DFT results

Task: estimate the SevenNet-l3i5 (machine-learned potential) result for TiNbNi$_2$Zn$_2$ (P$\bar{3}$m1) (ε$_{biax}$ = +1.5% in the (0001) plane).
Answer: average volume per atom 14.2 Å3/atom

Task: estimate the r²SCAN+D4 result for CB$_4$Cl$_6$O (R3m) (P = 1.5 GPa).
Answer: average volume per atom 19.3 Å3/atom
In the lab, CB4Cl6O (R3m) at ambient pressure shows a volume of 22.69 Å³/atom (292 K, diffraction).

Q: What does DFT (PBEsol) give for hexagonal La2O2S (P-3m1) (-2% uniaxial strain along [1-100])?
A: The elastic strain energy is 3.062 meV per atom and the uniaxial stress (+ tensile, − compressive) is -2.467 GPa.

Task: estimate the DFT-LDA result for VMo$_2$TaSe$_8$ (P3m1).
Answer: net magnetic moment μ 0.06 μB/atom

Q: What does LAK give for MgAl2SnO6 (R3) (remark: doubtful: it includes the strain energy of another functional's geometry)?
A: The formation enthalpy is -2.82 eV/atom.

Task: estimate the PBEsol+SOC result for Cd$_2$Mn$_2$SSe$_3$ (P1).
Answer: net magnetic moment μ 0.00 μB/atom

Task: estimate the hybrid DFT (HSE06) result for Ti$_2$GaC (R3m) (under uniaxial strain of +2% in the [1$\bar{1}$00] direction).
Answer: calculated VBM–CBM gap 0.00 eV

Task: estimate the DFT (PBEsol) result for V6AlGa (P-4m2) (-1.5% biaxial strain in the (001) plane).
Answer: calculated VBM–CBM gap 0.00 eV

Task: estimate the DFT (PBEsol) result for FeCoPd$_4$Ni$_{10}$ (C2/m) (under uniaxial strain of +1% in the [010] direction).
Answer: longest Ni bond length in the first coordination shell 2.630 Å and strain averaged over the two transverse directions -0.332 %

Task: estimate the DFT (PBEsol) result for TaFeN$_4$ (P2$_1$2$_1$2).
Answer: calculated VBM–CBM gap 0.00 eV

Task: estimate the DFT (r2SCAN) result for W2CrMn3 (R-3m) (remark: doubtful; without LO-TO splitting).
Answer: highest Γ-point phonon frequency 431 cm-1

Task: estimate the DFT (PBEsol) result for ZrNb$_2$CrC$_4$ (R3m).
Answer: formation enthalpy -0.49 eV/atom

Task: estimate the DFT-LDA result for AgScTeS (I212121).
Answer: electron effective mass 0.65 m_e

Q: What does SCAN give for Ca$_2$ScPd$_4$Ge$_3$ (P$\bar{4}$m2) (remark: doubtful: it includes the strain energy of another functional's geometry)?
A: The formation enthalpy is -0.88 eV/atom.

Task: estimate the vdW-DF-cx result for CuAl2-type diiron boride.
Answer: net magnetic moment μ 1.22 μB/atom
Experimentally, it has a saturation moment per atom of 1.27 μB (CuAl2 type).

Task: estimate the r²SCAN50 result for Cs4AuH3 (Fmmm).
Answer: calculated E$_g$^dir 4.551 eV